## SnSi₅ [C2/m, No. 12], -1.5% biaxial strain in the (100) plane
PET-MAD-S 1.6 (machine-learned potential) results
E_strained − E_unstrained: 5.238 meV atom⁻¹
⟨σ∥⟩ (tension positive): -2.487 GPa

## InGaS2, sheet, -2% biaxial strain in its plane
HSEsol results
computed band gap: 3.08 eV

## 3R-MoSe₂
HSE06@PBE results
computed band gap: 1.15 eV
experiment: MoSe2 (3-layer polytype, R3m): optical gap 1.4 eV (nanostructure, 2 layers, 4 K, photoluminescence)

## MgCdNF [P3m1], at 3 GPa
DFT-PBEsol results
relative volume change: -3.457 %

## Sn3N4 [I-43d]
DFT (LDA) results
VRH shear modulus G: 56.75 GPa
isotropic Young's modulus in the Voigt–Reuss–Hill (VRH) scheme: 144.7 GPa
C11: 142.3 GPa
C12: 89.90 GPa
C44: 94.56 GPa
experiment: Sn3N4 (γ, spinel, Fd-3m): shear modulus 64 GPa (nanoindentation)

## TiZr2NbSi4 [Pmmm], -2.4% biaxial strain in the (001) plane
DFT-PBEsol results
maximum first-shell bond length around silicon: 3.037 Å
(001) out-of-plane strain: 2.520 %

## Lu₄PN₃ [Pm3̄m, No. 221]
DFT-PBE results
remark: doubtful
VRH shear modulus G: 105.5 GPa
isotropic Young's modulus in the Voigt–Reuss–Hill (VRH) scheme: 252.0 GPa
C11: 293.1 GPa
C12: 59.44 GPa
C44: 98.62 GPa
Poisson's ratio (Voigt–Reuss–Hill average): 0.194

## TeO₂ [P4₂/mnm, No. 136]
DFT-PBEsol results
remark: doubtful
energy relative to the P41212 phase: 202.1 meV atom⁻¹

## CaPbTi₂O₆ [Pmm2, No. 25]
SevenNet-l3i5 (machine-learned potential) results
VRH shear modulus G: 34.61 GPa
isotropic Young's modulus in the Voigt–Reuss–Hill (VRH) scheme: 88.29 GPa
Poisson's ratio (Voigt–Reuss–Hill average): 0.275
longitudinal sound speed in the polycrystalline material: 4.571 km/s
isotropic aggregate VS: 2.545 km/s
Debye temperature derived from elastic moduli: 353.1 K

## NbZrSnS₆ [P3m1, No. 156]
DFT-PBE results
DOS within ~0.2 eV of EF: 0.253 states/eV per atom

## Ta3NbC4 [Pmm2]
DFT-PBE results
density: 12.22 g/cm³
average nearest-neighbor distance: 2.273 Å
unit-cell parameter a: 3.053 Å
unit-cell edge length b: 5.754 Å
length of lattice vector c: 5.290 Å
average nearest-neighbor distance at the 6-coordinate C site: 2.275 Å

## Cr₂CoPb [Fm3̄m, No. 225]
optB86b-vdW results
volume per atom: 15.2 Å³ per atom